Calculated properties

GAM predicts that CuPt₅Co₄ (space group #123) (biaxial ε∥ = +3%, (001) plane) has a net magnetic moment of 1.04 μB/atom. PET-OMat-S (machine-learned potential) predicts that PtAu2Fe4 (space group Cmmm) has a formation energy of 0.02 eV/atom. HSE06 hybrid DFT gives AlInSb₂ (space group #160) (biaxial ε∥ = -1%, (0001) plane) a computed smallest direct gap of 1.013 eV. SOGGA11 predicts that Co2B (space group I4/mcm) (-1% uniaxial strain along [110]) has a density of states within about 0.2 eV of the Fermi level of 1.125 states/eV per atom, a spin polarisation near the Fermi level of -51.49 %, a largest spin moment on one atom of 1.031 μB, an energy relative to the unstrained cell of 0.670 meV/atom and a uniaxial stress, positive in tension of -2.687 GPa. Experiment gives unstrained Co2B (I4/mcm) an ordered moment of 0.764 μB (for Co, saturation magnetization). r2SCAN meta-GGA predicts that Ga₃Mo₂Si (space group #43) has a density of states within about 0.4 eV of the Fermi level of 0.355 states/eV per atom. DFT-LDA gives Ir₂Ru₄Nb₃Hf₃ (space group #123) a density of states within about 0.4 eV of the Fermi level of 0.982 states/eV per atom. SevenNet-l3i5 (machine-learned potential) gives TiUCsTe₅ (space group #51) (biaxial ε∥ = +2.4%, (001) plane) an energy relative to the unstrained cell of 4.020 meV/atom and a mean in-plane stress, positive in tension of 0.730 GPa. DSH gives VGaMg₂O₆ (space group #146) (lattice parameters set to Mg₂InVO₆ values) a computed smallest direct gap of 4.576 eV.